{"formula": "Ru(0001) (clean surface)", "case": "reaction RuCpEt(CO)2 → Ru(C5H5)Et(CO)* + CO* (RuCpEt(CO)2 = dicarbonyl(cyclopentadienyl)(ethyl)ruthenium) at a full inhibitor layer of aniline (bound by aniline → C6H6N* + ½ H2; 1.9 per nm²), less one molecule per cell,, 1.57 nm² cell", "xc": "r²SCAN+rVV10", "shorter forming-or-breaking Ru-C distance at the TS [Å]": 1.86, "max of the two reacting Ru-C distances at the TS [Å]": 2.58}
{"formula": "monoclinic HfO2", "case": "F–vacancy complex (FO–VO), charge 0, spin 1/2, on the O site with 4 Hf at a mean 2.20 Å and the O site with 3 Hf at a mean 2.08 Å, about C1 symmetry, nucleus: F with 3 Hf at 2.13 to 2.26 Å, part of the defect, 2.21 Å from the atom with the most spin", "xc": "r²SCAN on HSE06 geometries", "remark": "in a test radical the isotropic part was over 25% off the all-electron value", "a_iso(¹⁹F) [MHz]": 48.4, "anisotropic ¹⁹F hyperfine constant b (A∥ = a + 2b) [MHz]": 22.2}
{"formula": "CoSb2", "sg": "No. 58", "case": "r2SCAN structure, axes c < a < b", "xc": "HSE06 + Boltzmann transport with a constant mean free path", "remark": "not checked against measurements", "transverse orbital magnetoresistance ratio averaged over three axes for field times mean free path of 100 T nm [%]": 0.48, "transverse orbital magnetoresistance ratio averaged over three axes for field times mean free path of 1000 T nm [%]": 25, "orbital LMR at B × MFP = 100 T nm (mean of three axes) [%]": 0.16, "orbital LMR at B × MFP = 1000 T nm (mean of three axes) [%]": 8.1}
{"formula": "Pt3Ti", "sg": "No. 221", "case": "γ-line for a rigid shift of 1/6[11-2] on the (111) plane, between atomic planes 2.26 Å apart", "xc": "RPBE on r²SCAN geometries", "remark": "not checked against measurements", "generalized stacking fault energy (GSFE) at the end of the slip path, relaxed only normal to the fault plane [mJ/m²]": 532}
{"formula": "MnP-type RhAs", "case": "axes b < a < c", "xc": "r2SCAN", "lattice parameter along the a axis [Å]": 5.672, "b [Å]": 3.614, "cell parameter along the c axis [Å]": 6.092, "expt.": "a = 5.65, b = 3.58, c = 6 Å (on the paper's own axes)"}
{"formula": "aqueous cleavage of the In-O bond of In(OH)2(H2O)-OSn(OH)3 (a cluster model of an oxide of In, Ga, Zn or Sn, such as IGZO or ITO) by oxalic acid", "case": "3 further explicit waters, etchant at 1 mol/L, a path on which the metal first binds the new group", "xc": "ωB97M-V/SMD//B3LYP-D4", "remark": "this method missed its lab check; includes the metal's uptake of water; the metal may hold too few waters; forms with a further bridge, which can be much lower, were left out", "electronic energy of the pre-reaction complex with respect to the separated reactants [kJ mol⁻¹]": -84.0, "electronic energy of the first transition state (In-O bond formation) relative to the separated reactants [kJ mol⁻¹]": -53.3, "ΔE_elec of Int1 (incoming non-aqua ligand coordinated to the metal, bond not yet cleaved) relative to infinitely separated reactants [kJ mol⁻¹]": -133.4, "electronic energy change from separated reactants to the second intermediate, in which the metal has gained a ligand other than water and the bond is still intact [kJ mol⁻¹]": -162.0, "TS3 electronic energy (In-O bond breaks, vs. free reactants) [kJ mol⁻¹]": -96.8, "product complex (PC) electronic energy relative to infinitely separated reactants [kJ mol⁻¹]": -102.4}
{"formula": "amorphous In-Ga-Zn oxide (In:Ga:Zn = 3:1:2)", "case": "In atom (with a share of the trapped electrons; neighbours O at 2.11, 2.17 and 2.30 Å; nearest metal In at 2.82 Å; 3.38 Å from the defect) at interstitial H (charge -1; as a hydroxyl; nearest metals Zn at 2.2 Å, In at 2.5 Å, In at 2.7 Å, Ga at 3.3 Å and Ga at 3.3 Å)", "xc": "r2SCAN", "remark": "a learned potential made the glass; the structure isn't a minimum in HSE06; it may ionize in a larger cell; metals trap two of the electrons, and in HSE06 such forms are almost never as stable as charge +1; includes a lasting rearrangement of the glass", "increase in s-electron count within the atomic sphere relative to the same atom without the defect": 0.20}
{"formula": "vacant Si site near the interface between a pseudomorphic Si0.75Ge0.25 layer and its Si(001) substrate", "case": "7.5 Å into the Si from interface 1, at a site bonded to 4 Si", "xc": "r2SCAN", "remark": "one site in one model; the same calculation in HSE06 missed its lab check", "U_eff = E(q+1) + E(q−1) − 2E(q) at q = +1 [eV]": 0.09, "U_eff = E(q+1) + E(q−1) − 2E(q) at q = 0 [eV]": 0.45, "U_eff = E(q+1) + E(q−1) − 2E(q) at q = -1 [eV]": 0.13}
{"formula": "the gas-phase reaction In(nPr)3 → InH(nPr)2 + propene", "xc": "r²SCAN-D4//PBE0-D3(BJ)", "remark": "not checked against measurements", "enthalpy of activation at 298 K (one step) [kJ mol⁻¹]": 122.8}
{"formula": "Hf3Ni7", "sg": "No. 2", "case": "r2SCAN structure, axes a < b < c", "xc": "r²SCAN + spin-orbit coupling + Boltzmann transport with a constant mean free path", "remark": "the same calculation in r2SCAN missed its lab check", "Hall carrier density at 295 K from the absolute value of the average Hall coefficient [×10²² cm⁻³]": 3.72, "μ_Hall/ℓ (T = 295 K, MFP ℓ in nm) [cm2/V·s]": 0.708}
{"formula": "TiSi2", "sg": "Fddd", "case": "cleavage on the (101) plane, C54 structure, axes b < a < c, cut between atomic planes 1.03 Å apart, with Si outermost on both sides", "xc": "r2SCAN", "traction at a rigid opening displacement of 1.4 Å [GPa]": 16.9, "traction at a rigid opening displacement of 1.9 Å [GPa]": 5.37, "traction at a rigid opening displacement of 2.6 Å [GPa]": 1.56, "traction at a rigid opening displacement of 3.6 Å [GPa]": 0.49}
{"formula": "aqueous species Hg(C2H8N2)(H2O)3²⁺", "case": "distorted square pyramidal, singlet, ligand bound by 2 amine N; ligand, in any protonation state: ethylenediamine", "xc": "ωB97M-V/SMD//B3LYP-D4 with no outer waters", "lowest Wiberg bond order from Hg to the ligand's amine N": 0.24, "highest Wiberg bond order from Hg to the ligand's amine N": 0.25, "lowest Wiberg index between mercury and an aqua ligand": 0.06, "highest WBI among the Hg–H2O bonds": 0.18}
{"formula": "a-InGaZnO4 (cooling rate 270 K/ps)", "case": "In atom (bonded to 5 O; to 6 O without the defect; 2.19 Å from the defect) at an O vacancy (charge +2; the missing O was bonded to 3 In and 1 Ga; nearest metals In at 2.2 Å, In at 2.3 Å, Ga at 2.3 Å, In at 2.7 Å and In at 3.4 Å)", "xc": "LAK on r²SCAN geometries", "remark": "such values missed their lab check, which had only other elements; a learned potential made the glass; the structure isn't a minimum in HSE06", "¹¹⁵In quadrupole coupling C_Q (eQV_zz/h) [MHz]": -94}
{"formula": "wurtzite ZnO", "case": "Cu–N complex (CuZn–NO), charge 0, spin 1, about C1 symmetry, nucleus: Zn with 3 O at 1.96 Å and 1 N at 2.06 Å, 3.16 Å from the atom with the most spin", "xc": "DD-PBE0 on HSE06 geometries", "remark": "the isotropic part lacks core polarization", "isotropic part of the zinc-67 hyperfine coupling [MHz]": 3.64, "b(⁶⁷Zn) (hyperfine convention A∥ = a + 2b) [MHz]": 4.16}
{"formula": "aqueous oxidation of the Si-H bond of Si(NH2)3-H (a cluster model of hydrogen-rich nitride or polysilazane) by H2O2", "case": "3 further explicit waters, etchant at 1 mol/L, multistep oxidation", "xc": "ωB97M-V/C-PCM//B3LYP-D4", "remark": "this method missed its lab check; the vibrations don't confirm a saddle", "Gibbs energy of activation Δ‡G for TS1 measured from the isolated reactants (formation of the Si-O bond, 25 °C) [kJ mol⁻¹]": 61.5}
{"formula": "gas-phase ion-pair formation e⁻ + B(SiMe3)Cl2 → B(SiMe3)Cl⁺ + Cl⁻ + e⁻", "xc": "B2GP-PLYP-D3(BJ)//ωB97X-D3(BJ)", "remark": "not checked against measurements", "thermodynamic threshold energy at 0 K [eV]": 7.79}
{"formula": "the gas-phase dissociation IrH2⁺ → IrH + H⁺", "xc": "ωB97M-V//ωB97X-D3(BJ)", "remark": "not checked against measurements", "ΔE_diss(0 K) [eV]": 7.73}
{"formula": "α-Al2O3", "sg": "No. 167", "case": "interstitial Au atom (Au_i)", "xc": "HSE06", "closest gold–oxygen distance, charge state -1 [Å]": 2.24}
{"formula": "an isolated pair of neutral Lu and Bi atoms", "case": "lowest electronic state found, spin-unrestricted", "xc": "scalar-relativistic r²SCAN", "expectation value of the total spin-squared operator S² at r = 0.45 Å": 0.00, "expectation value of the total spin-squared operator S² at r = 0.5 Å": 2.01, "expectation value of the total spin-squared operator S² at r = 0.6 Å": 2.04, "expectation value of the total spin-squared operator S² at r = 0.7 Å": 2.01, "expectation value of the total spin-squared operator S² at r = 0.8 Å": 2.01, "expectation value of the total spin-squared operator S² at r = 0.9 Å": 2.01}
{"formula": "CHOH* fragmentation step giving CH* + OH* on an Ir(111) slab", "xc": "rev-vdW-DF2", "remark": "this method missed its lab check", "Ea from the adsorbed reactant [eV]": 0.59}
{"formula": "non-crystalline Ga-Zn oxide of metal composition Ga:Zn = 1:2", "case": "H atom (of a hydroxyl; nearest O at 1.010 and 1.58 Å; its O has Ga at 1.85 Å (which has 4 O), Zn at 1.97 Å (4 O)) at interstitial H (charge -1; as a hydroxyl; nearest metals Zn at 2.4 Å, Ga at 2.4 Å, Zn at 2.4 Å, Zn at 2.7 Å and Zn at 2.7 Å)", "xc": "HSE06 on r²SCAN geometries", "remark": "such values missed their lab check, which had only other elements; a learned potential made the glass; metals trap two of the electrons, and in HSE06 such forms are almost never as stable as charge +1", "C_Q(²H) [MHz]": 0.165, "electric field gradient asymmetry parameter": 0.10}
{"formula": "isolated Ag⁰–Re⁰ atom pair", "case": "lowest electronic state found", "xc": "scalar-relativistic r²SCAN", "energy spacing of the two most stable electronic configurations identified at an interatomic distance of 1 Å [eV]": 0.43, "energy spacing of the two most stable electronic configurations identified at an interatomic distance of 1.1 Å [eV]": 0.07, "energy spacing of the two most stable electronic configurations identified at an interatomic distance of 1.2 Å [eV]": 0.21, "energy spacing of the two most stable electronic configurations identified at an interatomic distance of 1.3 Å [eV]": 0.26, "energy spacing of the two most stable electronic configurations identified at an interatomic distance of 1.4 Å [eV]": 0.05, "energy spacing of the two most stable electronic configurations identified at an interatomic distance of 1.5 Å [eV]": 0.67}
{"formula": "the aqueous cleavage of the Si-N bond of Si(NH2)2F-NHSiH3 (a cluster model of silicon nitride) by H3PO4", "case": "2 further explicit waters, etchant at 1 mol/L, associative path", "xc": "LC-ωPBE-D3(BJ)/SMD//B3LYP-D4", "remark": "this method missed its lab check; in ωB97M-V/SMD it lies below a neighboring minimum, so is no barrier from that side", "free energy of the H-transfer transition state TS4 relative to the isolated reactants at 25 °C [kJ mol⁻¹]": -75.7, "G(TS5) − G(separated reactants) for H transfer at 25 °C [kJ mol⁻¹]": -76.9}
{"formula": "wz-GaN alloyed with As at an anion fraction of 2.08%", "case": "stress-free, Ga48N47As cell, single domain", "xc": "r²SCAN+rVV10", "remark": "this method missed its lab check", "piezoelectric strain coefficient d33 [pm/V]": 2.6, "piezoelectric strain coefficient d31 [pm/V]": -1.3, "piezoelectric strain coefficient d15 [pm/V]": -3.1, "substrate-clamped piezoelectric response d33,f along c [pm/V]": 1.91}
{"formula": "Pca2₁ Hf0.5Zr0.5O2 with 6.25% Y on cation sites, compensated by vacancies on 1.56% of O sites", "case": "clamped to the polar phase's (001) plane at -1% biaxial strain, in its own lowest orientation, one quasi-random Hf15Zr15Y2O63 cell", "xc": "PBEsol", "remark": "not checked against measurements", "ΔE relative to the polar Pca2_1 film [meV per formula unit]": 0.0}
{"formula": "wz-AlN:Zn,Hf with 8.33% Zn and 8.33% Hf as percentages of all cation sites", "case": "stress-free, one quasi-random Al40Zn4Hf4N48 cell, lowest unconstrained path found for polarization reversal in 48 formula units", "xc": "LDA", "remark": "not checked against measurements", "energy barrier for polarization reversal [meV per formula unit]": 83.7}
{"formula": "InGaZnO4 (R3m) containing 3.1×10²¹ cm⁻³ of Al_Ga defects (25% of Ga sites)", "case": "crystal with Ga and Zn in separate layers, periodic array of neutral dopants, at the undoped r2SCAN lattice, no spin-orbit coupling", "xc": "r2SCAN", "remark": "not checked against measurements", "rms electron–defect scattering matrix element of the dopant multiplied by supercell volume Ω, for q = 1.12 Å⁻¹ at 2.69 eV from the conduction band edge [eV Å³]": 23}
{"formula": "alpha-quartz SiO2", "sg": "No. 154", "case": "Sn–H complex (Sn_Si–H_i), charge 0, spin 1/2, about C1 symmetry, nucleus: Si with 4 O at 1.59 to 1.62 Å, 3.3 Å from the atom with the most spin", "xc": "PBEsol on HSE06 geometries", "Voronoi atomic spin population ρ [electrons]": 0.006}
{"formula": "CuAu-ordered Ga0.5Al0.5As", "case": "Mo substitutional on Al (MoAl), an ordered alloy", "xc": "r2SCAN", "remark": "this charge state isn't settled", "Bader charge of the Mo atom in charge state 0 [e]": 0.83}
{"formula": "dissociative electron capture by gaseous CH2ClCH2Cl to give CH2ClCHCl + H⁻", "case": "parent molecule: 1,2-dichloroethane", "xc": "CCSD(T)//ωB97X-D3(BJ)", "remark": "not checked against measurements", "thermodynamic threshold energy at 0 K [eV]": 3.42}
{"formula": "LuZnSn2", "sg": "No. 129", "xc": "r2SCAN", "lattice parameter along the a axis [Å]": 4.285, "cell parameter along the c axis [Å]": 9.696}
{"formula": "an adlayer of CN on Ni(111)", "case": "0.85 nm² cell", "xc": "optB88-vdW//rev-vdW-DF2", "remark": "not checked against measurements; the surface itself rearranges", "adlayer energy of formation normalized per adsorbate, 5.9 adsorbates per nm², reference gases CH4, NH3 and H2 [eV]": 2.22, "adlayer energy of formation normalized per adsorbate, 7.1 adsorbates per nm², reference gases CH4, NH3 and H2 [eV]": 2.30}